compound & symmetry & experiment & functional & result \\
\hline
rhombohedral Al3 Dy2 Ti1 & R-3m, rhombohedral & - & r2SCAN & formation energy from the elements -0.50 eV atom⁻¹ \\
HfSe2 & P-3m1 & - & derived from a calculation of effective masses (r²SCAN on HSE06+D3's structure, without spin-orbit coupling) & mean intralayer effective mass of holes with the r²SCAN functional 1.56 m_0 \\
low-cristobalite gallium phosphate & - & volume 13.89 Å³/atom (diffraction) & r²SCANh & V/N 14.0 Å3/atom \\
Chevrel-phase YMo$_{6}$S$_{8}$ & - & - & r2SCAN & V/N 18.2 Å3/atom \\
rhombohedral Bi2 Cd1 Mg2 Pd5 & R3m, rhombohedral & - & a learned potential, at 300 K with vibrations, on a structure that the potential relaxed and DFT didn't & V(300 K) from an ML potential including phonons 17.73 Å3/atom \\
Sn3SeI2Br2 & P-3m1 & - & HSE06 & theoretical minimum direct energy gap 1.26 eV \\
tetragonal Ba1 Cd2 Ge2 & I4/mmm, tetragonal & - & isotropic Eliashberg theory in r²SCAN & isotropic Eliashberg T$_{c}$ (r2SCAN) 0.1 K \\
cubic Sn1 Tc2 Zr1 & Fm-3m, cubic & - & PBE & formation energy from the elements -0.18 eV atom⁻¹ \\
BaPtAl2 & Cmcm & - & r2SCAN & density 6.55 g/cm^3; energy relative to competing phases -47 meV atom⁻¹; cohesive energy 4.58 eV atom⁻¹; total DOS at the Fermi energy 0.54 per eV per atom \\
Mg(SeCN)2 & C2/m & - & r²SCAN, of the electrons alone, at long wavelengths & Δn 0.425; index of refraction (n) 1.858 \\
γ′-vanadium(V) oxide & Pnma, orthorhombic & V2O5 (Pmmn): smallest direct gap 2.3 eV (powder, diffuse reflectance) & HSE06 & theoretical minimum direct energy gap 3.14 eV \\
Tc2Al3 & P-3m1 & - & r²SCAN+rVV10 & formation energy from the elements -0.15 eV atom⁻¹ \\